AlOCl (space group Pca21)
functional: MACE-MPA-0+D3(BJ) (machine-learned potential)
V/N: 20.3 Å³ per atom
expt.: AlOCl (Pmmn): volume 16.71 Å³/atom (diffraction)

Ag4Hg2SeSI4 (space group Cm)
functional: DFT (PBEsol)
V/N: 30.8 Å³ per atom

Cs$_2$CaMgBi$_2$ (space group P$\bar{4}$m2)
functional: PET-MAD-S 1.6 (machine-learned potential)
V/N: 42.2 Å³ per atom

ordered LaGa$_{0.8}$Al$_{0.2}$ (space group P4/mmm)
functional: r2SCAN meta-GGA
V/N: 27.0 Å³ per atom